Simulation summary

Q: What does DFT-PBEsol give for Y2Ge2O7 (C2/m)?
A: The cell volume per atom is 14.0 Å3/atom.
In the lab, Y2Ge2O7 (P43212) shows a volume of 13.01 Å³/atom (295 K, diffraction).

Task: estimate the DFT-PBEsol result for Cr4Ti4CN3 (I4mm).
Answer: cell volume per atom 10.2 Å3/atom

Q: What does DFT-HSE06 give for In3SbTe2 (Immm) (remark: without LO-TO splitting)?
A: The highest Γ-point phonon frequency is 128 1/cm.

Q: What does revTPSS give for SnHf3O8 (Immm) (remark: doubtful: it includes the strain energy of another functional's geometry)?
A: The formation enthalpy is -3.04 eV/atom.

Task: estimate the DFT-HSE06 result for NiTiSi4 (R-3m) (uniaxial strain ε = +1.5% along [11-20]).
Answer: cell volume per atom 14.5 Å3/atom

Q: What does HISS+SOC give for Zr2HfY (P4/mmm)?
A: The lowest zone-center optical phonon frequency (negative if imaginary) is -143.3 1/cm.

Task: estimate the DFT-r2SCAN result for SnInBaH (P3m1).
Answer: cell volume per atom 26.9 Å3/atom

Task: estimate the DFT-PBEsol result for SnIn4O8 (C2/m) (-2.4% uniaxial deformation along [001], cell otherwise fixed).
Answer: lowest zone-center optical phonon frequency (negative if imaginary) 59.88 1/cm, average high-frequency dielectric constant 4.578 and long-wavelength index of refraction (isotropic average) 2.140

Q: What does DFT-r2SCAN give for ordered Cs0.4Li0.6At (C2/m) ((100)-plane biaxial strain: +2.4%)?
A: The cell volume per atom is 43.8 Å3/atom.

Task: estimate the DFT-PBEsol result for AlZnCuTi (F-43m).
Answer: C44 87.92 GPa, direction-averaged ωp 3.852 eV, direction-averaged resistivity scaling figure of merit (ρ0λ) 14.96 10⁻¹⁶ Ω m², Hill-averaged Poisson ratio 0.330, polycrystalline longitudinal elastic wave velocity vl 5.699 km s⁻¹ and polycrystalline shear wave velocity 2.874 km s⁻¹

Q: What does DFT-PBEsol give for ordered Cs1.5K0.5AuP (Pm)?
A: The conduction-band effective mass is 0.38 m₀.

Task: estimate the PET-OMAD-S (machine-learned potential) result for CsGaSe2 (C2).
Answer: lowest zone-center optical phonon frequency (negative if imaginary) 20.14 1/cm

Q: What does DFT-r2SCAN give for CaHfCu2 (P4/mmm)?
A: The bulk resistivity at room temperature is 29.1 micro-ohm cm.

Q: What does DD-r2SCANH give for TlRhTiMg (F-43m)?
A: The calculated bandgap is 0.70 eV.

Task: estimate the DFT-PBEsol result for AlIn2Hf3 (P4/mmm).
Answer: formation enthalpy -0.28 eV/atom

Q: What does DFT-PBEsol give for ordered Hg0.75Cd0.25S (P-43m) (remark: without LO-TO splitting)?
A: The highest Γ-point phonon frequency is 278 1/cm.

Q: What does SOGGA give for Cu5La (F-43m)?
A: The Hill-averaged Poisson ratio is 0.358, the polycrystalline longitudinal elastic wave velocity vl is 4.386 km s⁻¹, the polycrystalline shear wave velocity is 2.064 km s⁻¹ and the Debye temperature from elastic constants is 282.7 K.
As measured, Cu5La (Haucke compound, P6/mmm) has a Debye temperature of 258.9 K (polycrystal, calorimetric, low-temperature calorimetry).

Task: estimate the DFT-r2SCAN result for ordered BeSe0.5Te0.5 (P-4m2).
Answer: cell volume per atom 19.9 Å3/atom

Q: What does DFT-PBEsol give for CuNi (Pm-3m)?
A: The formation enthalpy is 0.09 eV/atom.

Task: estimate the DFT-r2SCAN result for Bi2Mg2Ca (P-3m1) (pressurized to 0.5 GPa).
Answer: ΔV/V -1.251 %

Task: estimate the DFT-HSE06 result for ordered HgS0.25Se0.5Te0.25 (P2/m).
Answer: formation enthalpy -0.04 eV/atom

Q: What does SevenNet-l3i5+D3(BJ) (machine-learned potential) give for CaClI (C2/m) (-1.5% uniaxial strain along [001])?
A: The cell volume per atom is 33.4 Å3/atom.

Task: estimate the r2SCAN+D4 result for CaCsP (P4/nmm).
Answer: calculated bandgap 1.90 eV

Task: estimate the DFT (LDA) result for Ir2ZnGa (P4/mmm).
Answer: density of states N(E) averaged over approximately EF ± 0.2 eV 0.211 states/eV per atom, modulus of rigidity (Hill average) 114.6 GPa, isotropic Young's modulus in the Voigt–Reuss–Hill (VRH) scheme 300.2 GPa, C11 392.9 GPa, C12 198.7 GPa and C13 197.8 GPa